Calculated properties

| crystal | space group | system | method | workfunction [eV] | experiment |
|---|---|---|---|---|---|
| Hf3Se | Cmcm | (112) surface | DFT (r2SCAN) | 3.85 | - |
| Ti3SnN2(10-12) slab | No. 194 | - | DFT (r2SCAN) | 3.50 | - |
| CaLa2Bi2(310) slab | No. 127 | - | r2SCAN+rVV10 | 3.37 | - |
| Sc5SbSe4(010) slab | No. 71 | - | r2SCAN+rVV10 | 3.06 | - |
| L12 Fe3Ni(221) slab | - | - | DFT (r2SCAN) | 4.40 | - |
| CaAu2 | Imma | (112) surface | DFT (r2SCAN) | 3.75 | - |
| Ho2Ir3Ga9(010) slab | No. 63 | - | DFT (r2SCAN) | 3.76 | - |
| PtAgBi2(01-11) slab | No. 164 | - | DFT (r2SCAN) | 4.25 | - |
| Ag5Cd3(001) slab | No. 12 | - | r2SCAN+rVV10 | 4.20 | - |
| LiTb2Pd5 | I4/mmm | (100) surface | DFT (r2SCAN) | 3.63 | - |
| Sc3InS(010) slab | No. 62 | - | r2SCAN+rVV10 | 3.01 | - |
| Al3Si(211) slab | No. 221 | - | DFT (r2SCAN) | 4.21 | - |
| Ir3InGa2(01-11) slab | No. 164 | - | DFT (r2SCAN) | 4.73 | - |
| Mg6Al7(10-17) slab | No. 166 | - | DFT (r2SCAN) | 3.82 | - |
| NbIr(001) slab | No. 51 | - | DFT (r2SCAN) | 4.32 | - |
| Ba3CuGa2 | C2/c | (131) surface | DFT-PBEsol | 2.71 | - |
| Th2Hg(312) slab | No. 140 | - | DFT (r2SCAN) | 3.43 | - |
| CaNb2Ir2(001) slab | No. 139 | - | r2SCAN+rVV10 | 3.22 | - |
| LaY2Te4(001) slab | No. 63 | - | r2SCAN+rVV10 | 3.79 | - |
| Zr8C2O(111) slab | No. 12 | - | r2SCAN+rVV10 | 3.36 | - |
| FePt2Cu(112) slab | No. 139 | - | DFT (r2SCAN) | 5.05 | - |
| ScZr2Ga2(201) slab | No. 127 | - | DFT (r2SCAN) | 4.19 | - |
| LiCuIn4(332) slab | No. 97 | - | DFT (r2SCAN) | 3.54 | - |
| Ti2Zn2Al(111) slab | No. 65 | - | DFT (r2SCAN) | 4.22 | - |
| Ti3N2 | R-3c | (11-20) surface | r2SCAN+rVV10 | 3.49 | - |
| Cu5Au6(100) slab | No. 71 | - | RPBE | 4.68 | - |
| Ca3Ga2Ge3(201) slab | No. 62 | - | DFT (r2SCAN) | 2.99 | - |
| PdSe2 | Pa-3 | (100) surface | DFT (r2SCAN) | 4.99 | PdSe2 (puckered pentagonal layered, Pbca): work function 4.88 eV (film, 20 layers, Kelvin probe force microscopy) |
| Ta2W3(107) slab | No. 139 | - | DFT (r2SCAN) | 4.48 | - |
| Ni3RuGe2(010) slab | No. 26 | non-spin-polarized | DFT (r2SCAN) | 4.86 | - |
| Ta3Pd7Au2(116) slab | No. 139 | - | DFT (r2SCAN) | 4.85 | - |
| HfOs | Pm-3m | (211) surface | DFT (r2SCAN) | 3.59 | - |